formula, space group, case, theory, theoretical VBM–CBM gap [eV], experimental value
rutile-type SiO₂, -, strained +3.6% in shear between [100] and [001], HSE06@PBE, 7.8, "unstrained SiO2 (P42/mnm): optical gap = 8.75 eV (single crystal, 290 K, optical absorption threshold)"
HgBa2CoO4, P4/mmm, "+1.5% uniaxial strain along [100], other dimensions held", DFT-PBEsol, 0.0, -
HfPtS4, P2/m, -1.5% biaxial strain in the (100) plane, HSE06@PBE, 1.4, -
BaAl2HfO6, R32, -, DFT-PBEsol, 3.2, -
W₂MoSi₆, "C222, no. 21", "biaxial ε∥ = -3.6%, (010) plane", PW91, 0.0, -
InGaAl2N4, P-42m, +3% biaxial strain in the (100) plane, HSE06@PBE, 2.9, -
CoRh, "P2₁/m, no. 11", using the CoFe cell parameters, revPBE, 0.0, -
NiRu, P4/mmm, on the lattice of NiFe, DFT-r2SCAN, 0.0, -
CaCd₂As₂, "P3̄m1, no. 164", "biaxial ε∥ = +3%, (0001) plane", PBE+D3(BJ), 0.0, -
periclase (MgO), -, "ε_biax = +2.4% in the (001) plane, all other strains zero", PBE0@PBE, 6.4, unstrained MgO (Fm-3m): band gap = 8.0 eV (probably optical gap)
LiSrGaP2, I-4m2, -, r2SCAN+D3(BJ), 1.0, -
PbSe, F-43m, -, DFT-PBE, 0.6, "PbSe (cubic, Fm-3m): band gap = 0.27 eV (300 K)"